With PBEsol, we obtain for the Mn_Al defect in copper aluminium ditelluride (CuAlTe2) (space group I-42d) (1 in 10) (remark: doubtful: the moment doesn't fit the electron count, so bands are partly filled on this k-mesh) a computed largest Eg near the Fermi energy of 0.709 eV and a computed energy gap between occupied and unoccupied states of 0.000 eV. Measurements on undoped CuAlTe2 (I-42d) find a band gap of 2.06 eV (approximate).
With MS-B86bl, we obtain for the Na_Ti defect in B11 TiAu (5% Na) a DOS near EF (about ±0.4 eV) of 0.669 states/eV per atom.
With r2SCAN+D3(BJ), we obtain for the La_Cu (q = 0) defect (4-fold site) in LaCu7O12 (space group Im-3) (40-atom cell, from the pure elements) a formation enthalpy of -5.53 eV.
With r2SCAN, we obtain for the P_Sb (q = 0) defect in Al7P4Sb3 (space group R3) (42-atom cell, from the pure elements) a formation enthalpy of -0.86 eV.
With PBEsol, we obtain for Hf4Pd2Ag5Au (space group I4mm) a DOS near EF (about ±0.4 eV) of 0.403 states/eV per atom and a Hf2PdAu3–Hf2PdAg3 mixing energy (P4mm endmembers as reference) of -3.513 meV atom⁻¹.
With r2SCAN, we obtain for the (11-20) surface of ZnInAsTe (space group R3m) (8.6 Å film) a surface energy γ of 0.45 J/m^2.
With SOGGA, we obtain for a (110)-oriented BaSr2Zn surface (space group P4/mmm) (11.2 Å film) (remark: doubtful: it includes the strain energy of another functional's geometry) a surface energy γ of 0.45 J/m^2.
With LDA, we obtain for a (10-10)-oriented NiCuSb2 surface (space group P-3m1) (3.5 Å film) a DOS near EF (about ±0.2 eV) of 0.507 states/eV per atom.
Calculations on a (110)-oriented L21 ZrNi2Sn surface (4.4 Å film) with LDA yield an E_vac − EF of 4.05 eV.
Calculations on the (010) surface of RbKSe5 (space group Cm) (21.0 Å film) with LDA (remark: doubtful: the cells may differ in a second way, such as a distortion that only some of them made, so their differences needn't come from the stated change) yield a CBM depth below vacuum of 3.60 eV.
With PBEsol, we obtain for the V_Ni (q = 0) defect (9-fold site) in HfNiAl (space group P-62m) (27-atom cell, from the pure elements) a formation enthalpy of 2.56 eV.
Calculations on AlB2 (space group P6/mmm) with r2SCAN yield a lattice parameter along the a axis of 2.994 Å, a unit-cell edge length c of 3.255 Å, a density of 3.194 g/cm³, an average nearest-neighbor distance of 1.944 Å and a separation of the closest pair of atoms of 1.729 Å. Measurements on it find a = 3.006, c = 3.254 Å (295 K, powder XRD) and a density of 3.1 g/cm³ (hexagonal).
With PBEsol, we obtain for the La_Y defect (site 2 of 4) in Y4CuSn8 (space group Pmm2) (1 in 8) a substitution energy E_sub of 0.07 eV.
With HSE06, we obtain for a (100)-oriented Ba2YO3F surface (space group P4/nmm) (6.5 Å film) a computed Eg^dir of 3.385 eV.
With r2SCAN0+SOC, we obtain for the Sb_As defect (next to 4 Ga) in ordered Ga0.8Al0.2P0.6As0.4 (space group Cm) (1 in 6) a computed largest Eg near the Fermi energy of 2.720 eV and a computed energy gap between occupied and unoccupied states of 2.720 eV.
Calculations on the (001) surface of LaYGe3 (space group Cmcm) (8.0 Å film) with LDA yield an E_vac − EF of 3.73 eV.